Simulation summary

With OFR2, we obtain for hexagonal Co4 Pd1 Pt3 in P-6m2 (on the lattice of Co4Ni3Pd) a net magnetization of 1.04 Bohr magnetons per atom.
When Ga5 La3 O14 Sn1 (P321) is measured, the band gap is 4.6 eV (langasite family). Calculations on trigonal Ga5 La3 O14 Sn1 in P321 with HSE06 yield a calculated smallest valence-to-conduction band gap at the same k-point of 5.303 eV.
Calculations on orthorhombic ordered Cs2CuP0.5Sb0.5 in Amm2 with PBEsol (remark: doubtful) yield a static ε_r of 12.7.
Calculations on cubic barium iron niobate (Ba2FeNbO6) in Fm-3m with PBEsol yield a net magnetization of 0.49 Bohr magnetons per atom.
With r2SCAN, we obtain for Mn3FeNi4 in P4/mmm a wavenumber of the lowest-lying optical phonon at the Brillouin zone centre (negative if imaginary) of 81.07 cm-1.
With TASK, we obtain for delafossite ScCuO2 in R-3m an electron band mass of 0.73 mₑ.
With DD-r2SCANH, we obtain for rhombohedral Al2 Ba1 Hf1 O6 in R-3 a calculated bandgap of 6.99 eV.
Calculations on Ca2CrRh3 in R-3m with N12 yield a net magnetization of 0.00 Bohr magnetons per atom.
With HSE12s, we obtain for trigonal Al2 C2 Cr1 Nb3 in P3m1 a DOS within ~0.2 eV of E_F of 0.296 states/eV per atom.
Calculations on orthorhombic MnCoSi (+2% uniaxial strain along [010]) with LAK yield a net magnetization of 1.33 Bohr magnetons per atom.
Calculations on CrFe4Rh in F-43m (+2.25% biaxial strain in the (001) plane) with PBEsol (remark: doubtful) yield a net magnetization of 0.94 Bohr magnetons per atom.
In the lab, BaTiO3 (R3m) shows a volume of 12.83 Å³/atom (diffraction). With PBEsol, we obtain for BaTiO3 in I4/m an average volume per atom of 14.9 A^3/atom.
With PBEsol, we obtain for orthorhombic Ba1 Cu2 O3 in Cmmm (remark: doubtful) a density of 5.871 g/cm3.
Calculations on Nb6FeBi2 in P-62m with MACE-MPA-0 (machine-learned potential) yield an average volume per atom of 18.9 A^3/atom.
Calculations on monoclinic Al2 Ga2 N1 P3 in Cm (+1% biaxial strain in the (100) plane) with HSE06 yield a calculated bandgap of 1.14 eV.
Calculations on orthorhombic Br1 Cr1 I2 in Amm2 with N12-SX (remark: not the ground state) yield a largest local magnetic moment (spin contribution) of 2.854 μ_B.
With LDA, we obtain for tetragonal lithium cyanamide (Li2CN2) in I4/mmm (+1% biaxial strain in the (001) plane) an electron band mass of 0.71 mₑ.
With r2SCAN, we obtain for AgCu3Sn3 in I4mm a DOS within ~0.2 eV of E_F of 0.362 states/eV per atom.
With PBEsol, we obtain for tetragonal Ga1 Na1 Te2 in P-4m2 (-1% biaxial strain in the (001) plane) an average volume per atom of 33.3 A^3/atom.
In the lab, unstrained URhAl (P-62m) shows a saturation moment per atom of 0.35 μB (single crystal, 2 K, SQUID magnetometry). Calculations on URhAl in P-62m (+1.5% uniaxial strain along [0001]) with PBEsol+SOC yield a net magnetization of 0.49 Bohr magnetons per atom.
Calculations on BeMg3S4 in P-43m with LDA yield an electron band mass of 0.42 mₑ.
With PBEsol, we obtain for orthorhombic ordered Si0.5Ge0.375Sn0.125 in Pmm2 (+1.5% biaxial strain in the (010) plane) (remark: without LO-TO splitting) an ω_max(Γ) of 393 cm-1.
Measurements on unstrained V3Pt (Pm-3n) find a volume of 13.89 Å³/atom (diffraction). Calculations on Cr3Si-type V3Pt (-2% uniaxial strain along [111]) with MACE-MPA-0 (machine-learned potential) yield an average volume per atom of 13.8 A^3/atom.
With HSE06, we obtain for Sr2CaSe3 in Cmcm (+3.38% shear strain between [001] and [010]) an average nearest-neighbor distance ⟨d_NN⟩ of 3.039 angstrom, a shortest bond length from Se to its first coordination sphere of 3.006 angstrom and a first-shell Se bond distance (max.) of 3.173 angstrom.